We ran PET-OMat-S (machine-learned potential) on Ni7Ge2Si2 (P3m1, no. 156) (at 4 GPa) and found that its volume is 11.8 Å^3/atom.

When BaCa2Ti3O9 (Cmmm) is calculated with DFT-PBEsol, the CBM effective mass is 0.54 m₀.

When In3NAsSb (P3m1) is calculated with revPBE+D3(BJ), the calculated band-gap energy is 0.00 eV.

When ZnCu (R-3m, no. 166) (+1.5% biaxial strain parallel to (0001)) is calculated with DFT-PBEsol, the volume is 12.6 Å^3/atom. In the lab, unstrained ZnCu (Pm-3m) shows a volume of 12.77 Å³/atom (diffraction).